[HSE06@PBE] MgZnO2 in P-4m2, +0.75% biaxial strain in the (001) plane: theoretical smallest direct gap = 3.594 eV [experiment: MgZnO2 (alloy, P63mc): band gap = 4.5 eV (film)]
[DFT-LDA] CuMn₂BiSe₄ (copper manganese bismuth selenide) in Cm: theoretical band gap = 0.34 eV
[DFT-LDA] TaNb₂P₃ (tantalum niobium phosphide) in P6̄m2: theoretical band gap = 0.00 eV
[DFT (r2SCAN)] AgSbS2 in R3m: theoretical band gap = 0.69 eV [experiment: AgSbS2 (miargyrite, monoclinic, Cc): band gap = 1.72 eV (powder, diffuse reflectance spectroscopy)]
[DFT (r2SCAN)] ordered Sc₀.₈In₀.₂N in R3̄m: hole mass (harmonic mean over directions) = 0.400 m_e
[HSE06@PBE] rutile GeO₂, +6.75% shear, axes [100] and [001]: theoretical smallest direct gap = 2.939 eV [experiment: unstrained GeO2 (rutile, P42/mnm): optical gap = 5.35 eV (direct-allowed transition)]
[SevenNet-l3i5 (machine-learned potential)] GaScInN₃ (gallium scandium indium nitride) in P3m1: volume = 11.6 Å³/atom
[DFT (r2SCAN)] ZrSi₃C₂Ge₂ in Amm2: density = 4.339 g/cm³, mean distance to the nearest neighbour = 2.055 Å, lattice constant a = 3.790 Å, lattice constant b = 6.172 Å, lattice constant c = 11.28 Å, mean distance from the Zr site to its 2 nearest neighbours = 2.155 Å
[DFT (PBEsol)] MnFeNi₆ intermetallic in P4/mmm, +1% equibiaxial strain in (100): volume = 10.8 Å³/atom
[PW91] ordered MnS₀.₅Se₀.₅ in P3m1 (remark: not the ground state): formation energy = -0.40 eV/atom
[DFT (PBE)] Y3CrCu5 in R-3: largest spin moment on one atom = 3.350 μB
[DFT (PBEsol)] HfGe₂SiO₈ in Cmmm, uniaxially strained by +3.6% along [010]: theoretical smallest direct gap = 2.234 eV
[DFT (PBE)] Sc5BN6 in R32: theoretical band gap = 1.69 eV
[DFT (PBEsol)] LaGeNO2 in I212121: volume = 11.5 Å³/atom
[MS2] cubic perovskite SrRuO₃ (remark: not the ground state): magnetic moment = 0.40 μB/atom [experiment: SrRuO3 (orthorhombic): saturation moment per atom = 0.28 μB (low temperature)]
[rev-vdW-DF2] MgSnO2 in P4/nmm: volume = 17.4 Å³/atom
[PET-OMat-S+D3(BJ) (machine-learned potential)] Rb₃Sb (rubidium antimonide) in Fm3̄m, external pressure of 2 GPa: volume = 37.2 Å³/atom
[DFT (PBEsol)] CsI (cesium iodide) in Fm3̄m, (001) in-plane biaxial strain of +3%, no out-of-plane cell relaxation: mean distance to the nearest neighbour = 3.822 Å, shortest distance from Cs to its first shell of neighbours = 3.822 Å, longest distance from Cs to its first shell of neighbours = 3.937 Å
[DFT (PBE)] BaRu₂P₂ (barium ruthenium phosphide) in I4/mmm: density of states within about 0.2 eV of the Fermi level = 0.323 states/eV per atom
[SevenNet-l3i5 (machine-learned potential)] Hf₂TiTaO₈ (hafnium titanium tantalum oxide) in P2/m: bulk modulus = 185 GPa
[r²SCANh] cubic PbHfO3 in Pm-3m: theoretical smallest direct gap = 3.571 eV [experiment: PbHfO3 (perovskite, Pbam): band gap = 3.4 eV (optical measurement)]
[DFT (PBEsol)] stishovite (SiO2) in P42/mnm: density = 4.233 g/cm³, mean distance to the nearest neighbour = 1.766 Å, lattice constant a = 4.195 Å, lattice constant c = 2.679 Å, mean distance from the Si site to its 6 nearest neighbours = 1.782 Å [experiment: density = 4.287 g/cm³ (stishovite, calculated from cell), a = 4.179, c = 2.665 Å (powder)]
[DFT (PBEsol)] Ga₃AsP₂ in Imm2: volume = 20.9 Å³/atom
[DFT (PBE)] Ga₆AsN₅ in P31m, (0001) in-plane biaxial strain of +1.6%, no out-of-plane cell relaxation: electron effective mass = 0.09 m_e